Al3NP2 (space group P3m1) by PET-MAD-S 1.6 (machine-learned potential) -> Voigt–Reuss–Hill shear modulus 54.62 GPa, Young's modulus (Voigt–Reuss–Hill average) 138.1 GPa, elastic stiffness constant C11 157.3 GPa, elastic stiffness constant C12 55.38 GPa, elastic stiffness constant C13 56.17 GPa, elastic stiffness constant C33 241.8 GPa
LiNaSe (space group F-43m), -2.25% equibiaxial strain in (001) by DFT-PBE -> average volume per atom 22.1 Å³ per atom
SnSiO4 (space group Cmmm), uniaxial strain ε = +1% along [001] by DFT-PBE -> average volume per atom 10.3 Å³ per atom
NiCuCa2O6 (space group P4/mmm) by SevenNet-l3i5 (machine-learned potential) -> average volume per atom 11.0 Å³ per atom
Ni2Pd3CoFe2 (space group Pmmm), +3% equibiaxial strain in (100) by MACE-MPA-0 (machine-learned potential) -> average volume per atom 13.4 Å³ per atom
ZrSi3O8 (space group P-4m2), at p = 6 GPa by SevenNet-0+D3(BJ) (machine-learned potential) -> average volume per atom 19.3 Å³ per atom
MoNbAs4 (space group Cm), uniaxial strain ε = -1.2% along [010] by DFT (r2SCAN) -> calculated energy gap 0.00 eV
MgSiO3 (space group C2/m) by RPBE -> calculated energy gap 4.84 eV; vs experimental value: MgSiO3 (enstatite, Pbca): band gap 8.8 eV (300 K, normal-incidence specular reflectance)
NiAs-type molybdenum mononitride by DFT-PBE -> density of states N(E) averaged over approximately EF ± 0.2 eV 0.466 states/eV per atom, ⟨vF⟩ 6.958 10⁵ m/s
GaInN2 (space group R-3m) by DFT-PBE -> formation enthalpy 0.24 eV atom⁻¹
PdMnGe4 (space group I4/mcm) by DFT-PBE -> a-axis lattice constant 5.982 Å, c 11.18 Å
CdSnSe2, nanosheet by HSE06@PBE (remark: doubtful) -> IP 5.87 eV
antifluorite Rb2S (space group Fm-3m), -3% biaxial strain in the (001) plane by DFT (LDA) -> ΔE vs. the undeformed cell 7.645 meV per atom, direction-averaged in-plane stress σip (positive for tension) -1.137 GPa
Li2NaF3 (space group I4/mmm) by SevenNet-l3i5 (machine-learned potential) -> elastic stiffness constant C44 31.81 GPa
GeBi2Te4, nanosheet, uniaxial ε = -1% along the shortest lattice translation by SCAN -> calculated direct band gap 0.650 eV
AlNaCs2Cl6 (space group Fm-3m), (001)-plane biaxial strain: -3%, cell clamped out of plane by DFT-PBEsol -> calculated direct band gap 4.176 eV
NbRhCoAg (space group Pmmm) by DFT (r2SCAN) -> maximum first-shell bond length around silver 2.853 Å
B4NPAs2 (space group R3m) by PET-MAD-S 1.6 (machine-learned potential) -> formation enthalpy -0.05 eV atom⁻¹
Cd5SeTe4 (space group I4/mmm) by SevenNet-l3i5 (machine-learned potential) -> average volume per atom 27.9 Å³ per atom
Ca2SbCl (space group P3m1) by PET-MAD-S 1.6 (machine-learned potential) -> formation enthalpy -1.72 eV atom⁻¹
brookite titania (space group Pbca), (001)-plane biaxial strain: +1%, cell clamped out of plane by DFT-PBE -> hole effective mass mh* harmonically averaged over directions 1.518 m_0; vs experimental value: unstrained TiO2 (anatase, I41/amd): hole mass 0.8 m_e
In4SbP3 (space group P-43m) by DFT (r2SCAN) -> average volume per atom 27.8 Å³ per atom
HfGe2Si3N8 (space group C2) by DFT-PBEsol (remark: without LO-TO splitting) -> maximum zone-center phonon frequency (no LO-TO splitting) 936 cm^-1
Bi2PrO4I (space group P4/mmm), uniaxial strain ε = +1% along [100] by hybrid DFT (HSE06) -> magnetization M 0.25 μB/atom
SnPbCs2Br6 (space group P4/m) by PET-OMat-S+D3(BJ) (machine-learned potential) -> elastic stiffness constant C44 5.26 GPa
rock-salt HfC (space group Fm-3m), at 20 GPa by DFT-PBEsol -> a-axis lattice constant 4.501 Å, theoretical density 13.87 g cm⁻³, mean nearest-neighbor separation 2.251 Å, minimum first-shell coordination distance d_min of C 2.251 Å, maximum first-shell bond length around carbon 2.251 Å, dilatation ΔV/V -6.613 %; vs experimental value: HfC (Fm-3m) at ambient pressure: a = 4.64 Å; HfC (rock salt, Fm-3m) at ambient pressure: density 12.67 g/cm³ (theoretical density)
PbSnO3 (space group P4mm) by GLLB-SC -> calculated direct band gap 4.152 eV; vs experimental value: PbSnO3 (Fd-3m): band gap 2.8 eV (powder, UV-vis diffuse reflectance)
Ni2RbAs2 (space group I4/mmm) by SevenNet-0 (machine-learned potential) (remark: doubtful: it relaxed to a cell whose proportions differ from the given one's by over 8%) -> bulk modulus B0 44 GPa
Pb2ZrNbO6 (space group P4/mmm) by DFT-PBEsol -> density of states N(E) averaged over approximately EF ± 0.2 eV 0.324 states/eV per atom
GaW3N (space group Pm-3m), uniaxial ε_[001] = -3.6%, ε⊥ = 0 by DFT-PBEsol -> density of states N(E) averaged over approximately EF ± 0.2 eV 0.442 states/eV per atom, ΔE vs. the undeformed cell 35.82 meV per atom, uniaxial stress (+ tensile, − compressive) -24.66 GPa
Ti2MgCaP4 (space group P4/mmm) by MACE-MPA-0 (machine-learned potential) -> Voigt–Reuss–Hill shear modulus 47.72 GPa, Young's modulus (Voigt–Reuss–Hill average) 120.0 GPa, elastic stiffness constant C11 183.3 GPa, elastic stiffness constant C12 24.56 GPa, elastic stiffness constant C13 36.72 GPa, elastic stiffness constant C33 178.1 GPa
In2Ti4NO (space group P-3m1) by MACE-MPA-0 (machine-learned potential) -> elastic stiffness constant C44 69.29 GPa